Calculated properties

DFT-r2SCAN gives Zr4Ni3CuPb4 (space group P-43m) a density ρ of 9.89 g/cm3, a formation energy with respect to competing phases of 28 meV atom⁻¹, a crystal binding energy relative to isolated atoms of 4.73 eV/atom and a N(EF) of 0.31 per eV per atom.
LDA against the same mixture predicts that L21 LuCu2In (compare: mixture) has a LDA energy relative to the mixture of competing phases of 32 meV atom⁻¹.
rev-vdW-DF2 gives matlockite-type PbBrF a density ρ of 7.59 g/cm3 and a formation energy with respect to competing phases of -36 meV atom⁻¹.
DFT-r2SCAN gives Pb3SnPo4 (space group Pm-3m) a G of 25 GPa and a Young's modulus of 61 GPa.
As measured, NaAsS2 (monoclinic, P21/c) has a density of 2.86 g/cm³ (directly measured density). r2SCAN+rVV10 predicts that NaAsS2 (space group Cc) has a density ρ of 2.93 g/cm3, a formation energy with respect to competing phases of -44 meV atom⁻¹ and a crystal binding energy relative to isolated atoms of 3.31 eV/atom.
at 2090 nm, r2SCAN carried to HSE06's gap by Miller's rule gives Cs2TeSe3 (space group Cm) (wavelength: 2090) a largest effective nonlinear optical coefficient d_eff under phase matching at 2090 nm of 20.76 pm/V, a phase-matched figure of merit d_eff²/n³ at 2090 nm of 48.74 pm²/V², a d_powder(2090 nm) of 20.20 pm/V and a largest second-harmonic d coefficient for all-parallel polarisations at a fundamental wavelength of 2090 nm of 43.77 pm/V.
DFT-PBE gives BiPdTe3 (space group R3m) a magnetic moment per atom of 0.00 μ_B/atom.
DFT-r2SCAN predicts that La3ThO4F5 (space group P-43m) has a formation energy per atom of -4.17 eV/atom.
r2SCAN, quasi-harmonic to first order gives Cu2BeSiS4 (space group I-42m) a r²SCAN linear thermal expansion coefficient αc at 300 K of 15.0 ppm/°C.
DFT-HSE06 predicts that KLiZnO2 (space group Pnma) has a calculated minimum direct band gap of 3.86 eV.
In the lab, KBF4 (Pnma) shows a volume of 13.97 Å³/atom (diffraction). r2SCAN+rVV10 predicts that KBF4 (space group I-42m) has a cell volume per atom of 14.8 Å^3/atom.
r2SCAN+rVV10 predicts that Hg2As3I (space group C2/c) has a magnetic moment per atom of 0.00 μ_B/atom.
DFT-r2SCAN gives TaCoGe (space group Pnma) a density ρ of 12.56 g/cm3, a formation energy with respect to competing phases of 111 meV atom⁻¹, a crystal binding energy relative to isolated atoms of 5.88 eV/atom and a N(EF) of 0.22 per eV per atom.
r2SCAN+rVV10 with independent particles and HSE06's gap, where absorption reaches 1 per μm gives Pb2O(CO3) (space group P212121) (gap: HSE06, wavelength: 589, thickness: 500) (remark: by direct transitions alone, 0.13 eV above the indirect gap) an optical absorption edge taken at α = 1 μm⁻¹ of 4.60 eV.
r2SCAN+rVV10 predicts that Zn3AlSbTe3 (space group R3m) has a magnetic moment per atom of 0.00 μ_B/atom.
DFT-r2SCAN predicts that TiAuAl (space group P-6m2) has a maximum atomic magnetic moment μ_max of 0.52 Bohr magnetons, a saturation magnetic polarisation Js of 0.00 T, an absolute DOS spin polarization at EF of 0.0 % and an energy by which FM order is favored over the best competing order of -15 meV per magnetic atom.
DFT-r2SCAN predicts that La4Pb3 (space group I-43d) has a magnetic moment per atom of 0.00 μ_B/atom.
DFT-r2SCAN gives ThMo2Si2C (space group P4/mmm) an α_sol (flat surface) of 45 %, a −ε1/ε2 at 800 nm of 0.00, a reflectance (800 nm) of 58 %, a daylight transmittance at a film thickness of 10 nm of 26 % and a polarised reflectance contrast ΔR at 800 nm of 7 points.
DFT-HSE06 gives KCuS (space group Pnma) a calculated minimum direct band gap of 2.99 eV.
vdW-DF3-opt2 predicts that Ra3Sn2Te2 (space group R-3m) has a cell volume per atom of 42.1 Å^3/atom.
DFT-r2SCAN predicts that ThOs2Ge2 (space group I4/mmm) has a formation energy per atom of -0.49 eV/atom.
an optimally tuned hybrid with spin-orbit coupling gives AsOBr (space group C2) a calculated E_gap of 4.86 eV.
DFT-PBEsol predicts that LuPt (space group Pm-3m) has a density ρ of 15.91 g/cm3 and a N(EF) of 0.49 per eV per atom.
DFT-r2SCAN gives ε-TiH2 an ω_max(Γ) without LO-TO splitting of 1411 cm⁻¹, a min. optical phonon freq. of 1086 cm⁻¹ and a local-mode frequency of hydrogen with the rest of the lattice clamped of 1226 cm⁻¹.
DFT-r2SCAN predicts that TiRh5Ir4 (space group C2/m) has a formation energy per atom of -0.31 eV/atom.
DFT-r2SCAN gives Y2HgS4 (space group Fd-3m) a mean refractive index change per unit pressure of 2.14 10⁻³ per GPa, a largest stress-optical coefficient of 19.94 per TPa, a maximum acousto-optical figure of merit n⁶p²/(ρv³) for longitudinal sound waves of 1.27 10⁻¹⁵ s³/kg and a maximum Brillouin figure of merit n⁷p²/(ρv) of 60.6 10⁻⁹ m² s/kg.
r2SCAN+rVV10 gives La3Sn (space group Pm-3m) a magnetic moment per atom of 0.16 μ_B/atom.
PBEsol, from the Fermi surface predicts that CrB-type HfAl (space group Cmcm) has a direction-averaged plasma frequency of 4.59 eV.
r2SCAN+rVV10, from the Fermi surface gives Sr2Pt2I (space group P63/mmc) a direction-averaged plasma frequency of 2.83 eV.
DFT-r2SCAN gives BaMoCoAs2 (space group I-4m2) a density ρ of 6.86 g/cm3, a formation energy with respect to competing phases of 67 meV atom⁻¹, a crystal binding energy relative to isolated atoms of 4.23 eV/atom and a N(EF) of 0.52 per eV per atom.
DFT-r2SCAN predicts that BiSbTe2S (space group R3m) has a CBM effective mass of 0.13 m₀.
DFT-r2SCAN gives kesterite Cu2ZnGeS4 (space group I-4) a magnetic moment per atom of 0.00 μ_B/atom.